Q: What does r2SCAN+rVV10 give for Br6Cs2NaSb (#225)?
A: The mean Bader effective charge QB of Cs is 0.87 e, the mean Bader effective charge QB of Na is 0.86 e, the mean Bader effective charge QB of Sb is 1.47 e and the mean Bader effective charge QB of Br is -0.68 e.

Task: estimate the r2SCAN result for ScCuIn (P-6m2).
Answer: worst-axis resistivity scaling figure of merit ρ0 × λ 17.3 ×10⁻¹⁶ Ω m²

Q: What does r2SCAN give for Nb2Zn3Al (R-3m)?
A: The volume per atom is 15 Å³/atom.

Task: estimate the r2SCAN result for the silver protactinium sulfide AgPaS3 (#26).
Answer: absorptive part of the interband relative permittivity at 0.5 eV 1.9, absorptive part of the interband relative permittivity at 0.75 eV 4.9, absorptive part of the interband relative permittivity at 1 eV 9.0, absorptive part of the interband relative permittivity at 1.25 eV 12, absorptive part of the interband relative permittivity at 1.5 eV 13 and absorptive part of the interband relative permittivity at 2 eV 10

Q: What does r2SCAN give for intermetallic La7Ag (#225)?
A: The electron occupation of the 5d subshell per lanthanum atom is 2.4, the EF-referenced center of mass of the occupied La 5d partial DOS is -0.87 eV, the electron occupation of the 4f subshell per lanthanum atom is 0.1, the EF-referenced center of mass of the occupied La 4f partial DOS is -0.59 eV, the electron occupation of the 4d subshell per silver atom is 9.8 and the EF-referenced center of mass of the occupied Ag 4d partial DOS is -4.25 eV.

Q: What does r2SCAN shifted to the HSE06 gap give for the calcium iron nitride Ca11Fe2N10 (#8)?
A: The calculated optical absorption onset relative to Eg is 0.49 eV, the absorption threshold for vertical transitions at α = 10 μm⁻¹ is 2.96 eV, the direct contribution to the absorption coefficient at 589 nm is 1.5 per μm and the limiting efficiency of a 0.5-micrometre-thick solar cell based on the direct absorption spectrum is 18.7 %.

Q: What does r2SCAN give for Au2S (Cmcm)?
A: The K0 is 65 GPa.
Experiment gives Au2S (cubic cuprite-type, Pn-3m) a bulk modulus of 18.6 GPa (powder, 300 K, diamond-anvil cell synchrotron XRD).

Q: What does r2SCAN give for CuOP2Y2 (#12)?
A: The stiffness coefficient c46 is -22.7 GPa.